DFT results

Task: estimate the r2SCAN result for ordered Mg0.75Cd0.25S in P-43m.
Answer: atomic volume 23 Å³/atom

Q: What does r2SCAN+D3 give for LiCl·6H2O in R-3?
A: The atomic volume is 8 Å³/atom.

Task: estimate the r2SCAN result for Ca2ThMn4Si4 in I4/mmm.
Answer: atomic volume 19 Å³/atom

Task: estimate the PBE result for Fe2 O6 W1 in I41/amd.
Answer: atomic volume 25 Å³/atom
Experiment gives Fe2 O6 W1 (Pbcn) a volume of 10.59 Å³/atom (diffraction).

Task: estimate the PBE result for Cs1 Cu1 Ho2 Se4 in Cmcm.
Answer: atomic volume 27 Å³/atom

Q: What does r2SCAN give for Ba3 Cl3 Eu1 O3 in R3?
A: The atomic volume is 26 Å³/atom.

Task: estimate the r2SCAN result for phenakite-type Li2BeF4.
Answer: atomic volume 11 Å³/atom
In the lab, Li2BeF4 (R-3) shows a volume of 10.82 Å³/atom (diffraction).

Task: estimate the PBE result for Bi2 K1 in P63/mmc.
Answer: atomic volume 37 Å³/atom